Simulation summary

B3LYP run on monoclinic Ca2InNbO6 in P2_1/c, #14 finished: enthalpy of formation = -2.87 eV/atom
r2SCAN+D3 run on schreibersite (Fe3P) finished: net magnetic moment μ = 1.72 μB/atom; vs expt.: saturation moment per atom 1.38 μB
revPBE run on chalcopyrite ZnSiAs2 (remark: of the electrons alone, at long wavelengths) finished: refractive index (RI) = 3.62, optical birefringence = 0.0565; vs expt.: refractive index 3.1 (experimental value quoted from a compilation)
rev-vdW-DF2 run on rhombohedral Li2BeF4 in R-3, #148 finished: cell volume per atom = 11.0 Å³/atom; vs expt.: volume 10.82 Å³/atom (diffraction)
PBE run on InGaO3 II finished: cell volume per atom = 12.0 Å³/atom; vs expt.: volume 11.42 Å³/atom (diffraction)
AM05 run on tetragonal Li2B4O7 in I4_1cd, #110 finished: lattice constant a = 9.521 Å, unit cell dimension c = 10.796 Å; vs expt.: a = 9.475, c = 10.283 Å (single crystal)
CAM-B3LYP run on monoclinic CaV2O6 in C2/m, #12, on the r2SCAN structure finished: calculated direct band gap = 7.78 eV
r2SCAN0 run on marcasite-type OsP2 in Pnnm finished: calculated direct band gap = 2.70 eV
rVV10 run on orthorhombic Rb(H2SeO3)(HSeO3) in P2_12_12_1, #19 finished: cell volume per atom = 13.7 Å³/atom; vs expt.: volume 13.84 Å³/atom (diffraction)
r2SCAN+rVV10 run on matlockite-type BaClF finished: cohesive energy = 5.18 eV/atom
HSE06 run on zincblende ZnS finished: lattice constant a = 5.426 Å; vs expt.: a = 5.42 Å (β)
HSE06 run on rhombohedral Sc3CrO6 in R-3, #148 (remark: in its own antiferromagnetic order) finished: net magnetic moment μ = 0.00 μB/atom